| Crystal | Symmetry | Theory | Result | lab value |
|---|---|---|---|---|
| chalcopyrite magnesium silicon phosphide | - | r²SCAN | cell length a 5.722 Å; c 10.19 Å | a = 5.721 Å |
| Hf6VSb2 | P31m | SCAN+rVV10 | average DOS within approximately ±0.4 eV of the Fermi level 0.754 states/eV per atom | - |